First-principles data

GeP [R-3m], sheet, 4 layers | r2SCAN | computed smallest direct gap 1.475 eV; vs expt.: bulk GeP (C2/m): band gap 0.9 eV